DFT results

Task: estimate the mBEEF result for gold aluminum sulfide (AuAlS2) (I-42d, No. 122).
Answer: calculated smallest direct gap 1.385 eV

Task: estimate the r2SCAN+SOC result for InAl3Ga3P4Sb3 (Cm) (-1.5% biaxial strain in the (001) plane).
Answer: calculated smallest direct gap 0.619 eV

Q: What does r2SCAN50 give for As4Ga2In5Sb3 (R3m, No. 160)?
A: The calculated smallest direct gap is 1.411 eV.

Q: What does HSE06 give for NaHSe (R3m)?
A: The calculated smallest direct gap is 3.579 eV.

Task: estimate the PBEsol result for lithium lead selenide (Li2PbSe3) (Imm2, No. 44).
Answer: calculated smallest direct gap 0.581 eV

Q: What does HSE06 give for Ba2ZrGeO6 (Fm-3m)?
A: The calculated smallest direct gap is 5.745 eV.

Task: estimate the r2SCAN+D3(BJ) result for CuCOBr (Pmn21).
Answer: calculated smallest direct gap 2.948 eV

Task: estimate the HSE12s result for AsMgNaO4 (I-4, No. 82).
Answer: calculated smallest direct gap 6.374 eV

Q: What does HSE06 give for CdSSeZn (Cm, No. 8) (+1% biaxial strain parallel to (001))?
A: The calculated smallest direct gap is 2.141 eV.
Experiment gives Cd0.5Zn0.5S0.5Se0.5 (wurtzite, P63mc) a band gap of 2.43 eV (film, 300 K, optical transmission).

Task: estimate the RS-DDH result for GeMg4O8Sn (F-43m, No. 216).
Answer: calculated smallest direct gap 5.615 eV

Q: What does PBEsol give for ordered Ge0.2Si0.8 (I-4m2, No. 119) (at 1.5 gigapascals)?
A: The calculated smallest direct gap is 0.362 eV.

Q: What does GW (G0W0 from HSE06) give for ZnGa2HfN4 (I-42m)?
A: The calculated smallest direct gap is 4.156 eV.

Task: estimate the PBEsol result for BBrMg2N2 (C2/c, No. 15).
Answer: calculated smallest direct gap 3.721 eV

Q: What does r2SCAN+D4+SOC give for magnesium copper aluminum selenide (Mg2CuAlSe4) (I-42m, No. 121) (biaxially strained by +3% in the (100) plane, cell otherwise fixed)?
A: The calculated smallest direct gap is 1.688 eV.

Task: estimate the PBEsol result for Cd3Mg2SeTe4 (R3m, No. 160) (+0.8% biaxial strain parallel to (10-10)).
Answer: calculated smallest direct gap 0.525 eV

Task: estimate the HSE06 result for ordered Sn0.25Si0.75 (P3m1, No. 156) (at 2 gigapascals).
Answer: calculated smallest direct gap 0.746 eV

Task: estimate the AK13 result for Cd6SeTe5 (Cm, No. 8) (+2.25% biaxial strain parallel to (010)).
Answer: calculated smallest direct gap 1.521 eV

Task: estimate the PBEsol result for magnesium gallium telluride (MgGa2Te4) (P-42m, No. 111).
Answer: calculated smallest direct gap 0.657 eV

Q: What does DD-r2SCANH give for scandium indium gallium nitride (Sc2InGaN4) (P2/m, No. 10)?
A: The calculated smallest direct gap is 3.028 eV.

Q: What does PBEsol give for Rb2LiBi intermetallic (Cmcm, No. 63) (+2% biaxial strain parallel to (001))?
A: The calculated smallest direct gap is 0.455 eV.

Task: estimate the PBEsol result for CdMg3S3Se (Pmm2, No. 25).
Answer: calculated smallest direct gap 2.319 eV

Task: estimate the SCAN result for Zn5STe4 (I-4m2).
Answer: calculated smallest direct gap 1.445 eV

Task: estimate the B1WC result for AlN (Fm-3m) (-3% biaxial strain in the (110) plane).
Answer: calculated smallest direct gap 7.636 eV
Measurements on AlN (F-43m) find a smallest direct gap of 5.93 eV (film, spectroscopic ellipsometry).

Task: estimate the HSE06 result for magnesium arsenide (MgAs2) (I4122, No. 98) (+1.8% shear, axes [110] and [001]).
Answer: calculated smallest direct gap 1.505 eV

Task: estimate the r2SCAN+D4 result for Ga2In2SSe3 (Pm, No. 6) (-3% biaxial strain parallel to (001)).
Answer: calculated smallest direct gap 1.708 eV

Q: What does TASK give for 2H-SnS2 (P-3m1) (+0.75% shear strain between [1-100] and [0001])?
A: The calculated smallest direct gap is 2.700 eV.
As measured, unstrained SnS2 (CdI2 type, P-3m1) has a smallest direct gap of 2.88 eV (single crystal, forbidden direct transitions, optical absorption).

Task: estimate the HSE06 result for AlB2PAs2 (Imm2) (+2% uniaxial strain along [010], other dimensions held).
Answer: calculated smallest direct gap 1.981 eV

Q: What does HSE06 give for lithium iridium selenide (LiIrSe2) (R-3m, No. 166) (-1.5% biaxial strain parallel to (11-20))?
A: The calculated smallest direct gap is 1.801 eV.

Task: estimate the HISS result for rubidium tin zinc telluride (Rb2SnZn2Te4) (C2/m, No. 12).
Answer: calculated smallest direct gap 1.555 eV and hole mass (harmonic mean over directions) 0.654 m_e

Task: estimate the r2SCAN-L result for CsK2Ag3Sb2 (R-3m).
Answer: calculated smallest direct gap 1.333 eV

Task: estimate the HLE17 result for AsCa2MgP (Cmc21, No. 36).
Answer: calculated smallest direct gap 2.034 eV

Q: What does HSE06 give for K2Mg2PAs (P4mm)?
A: The calculated smallest direct gap is 2.248 eV.